Computed values

Compound; Symmetry; Case; Functional; Remark; Volume [Å³/atom]; experimental value
GeNiRhSi3; Cm; -; PET-OMat-S (machine-learned potential); -; 14.9; -
Ni3Au3Ga2; Pmmm; -; r2SCAN meta-GGA; -; 13.9; -
SnPS3; R-3; -; rev-vdW-DF2; -; 24.0; SnPS3 (P21/c): volume = 22.66 Å³/atom (diffraction)
Ba2TiNbO6; P4/mmm; -; MACE-MPA-0 (machine-learned potential); -; 13.8; -
Au4Mo; C2/m; -1% (010) biaxial strain; EAM (force field); -; 17.1; -
AlHPRb; P63mc; -; DFT-LDA; -; 20.6; -
WAu4; I4/mmm; -; AM05; -; 16.5; -
Al2GaIn3N5P; Cm; -; PET-MAD-S 1.6 (machine-learned potential); -; 14.2; -
C6H12N3OP; R3m; -; MACE-MPA-0+D3(BJ) (machine-learned potential); -; 9.1; volume = 7.89 Å³/atom (diffraction)
Au3Ga6Pd; P3m1; at 16 gigapascals; PET-OMAD-S (machine-learned potential); -; 16.0; -
Al7As6InP2; Pm; -; GFN1-xTB (tight binding); -; 22.1; -
C3Hf3N2V2; I4/mmm; -; r2SCAN meta-GGA; -; 10.9; -
C6Ge3Sn; Imm2; -; GFN1-xTB (tight binding); -; 10.9; -
CdClO2Sb; C2/m; -; HSE06 hybrid DFT; -; 18.4; -
CN4Si2; Aea2; +0.5% [010] uniaxial strain; r²SCAN+rVV10; -; 13.1; -
AlFe6Ge; P-6m2; moments aligned ferromagnetically; optPBE-vdW; -; 12.1; -
Co2Fe5Ni; R3m; -; MACE-MPA-0 (machine-learned potential); -; 11.7; -
Ag6InNi3Sb; Cm; +1% [010] uniaxial strain; HSE06 hybrid DFT; -; 16.4; -
cubic GeMg2; -; -; LAK; -; 21.8; -
GaN3Sc2; Cmcm; Cmcm-ordered, unlike-pair fraction 67%; DFT (PBEsol); -; 12.5; -
CaLaSe2; P4/mmm; -; HSEsol+SOC; -; 26.5; -
Br3CsCu; P63/mmc; -; MACE-MPA-0 (machine-learned potential); -; 32.9; Br3CsCu (C2221): volume = 30.98 Å³/atom (diffraction)
Al2O7W2; C2/m; at 2.5 gigapascals; r2SCAN meta-GGA; -; 10.9; -
C6H4BCl3N2Se; C2/m; at 3 GPa; HSE06+D3(BJ); -; 12.2; C6H4BCl3N2Se (C2/m) at ambient pressure: volume = 14.43 Å³/atom (296 K, diffraction)
CdO; P42/mmc; -; MS0; -; 16.4; CdO (Fm-3m): volume = 12.95 Å³/atom (diffraction)
Ba2Ni3O8; C2/m; -; DFT (PBEsol); -; 12.9; -
Ni3Pt5Si4; I-42m; I-42m-ordered, unlike-pair fraction 58%; r2SCAN meta-GGA; -; 14.3; -
TmMn2Ge2; I4/mmm; +1.5% biaxial strain in the (110) plane; SevenNet-0 (machine-learned potential); -; 16.9; -
Sr4In2Cu6Sn3Ge5; Fmm2; -; HSE06 hybrid DFT; -; 21.4; -
MoNbS6W; P3m1; -3% [11-20] uniaxial strain; GFN1-xTB (tight binding); doubtful: it relaxed to a cell whose proportions differ from the given one's by over 8%; 16.5; -
Ba6MnNi; P-31c; -; r2SCAN meta-GGA; not the ground state; 51.3; -
Cr2HfN5Ti2; R3m; R3m-ordered, unlike-pair fraction 20%; DFT (PBEsol); -; 9.4; -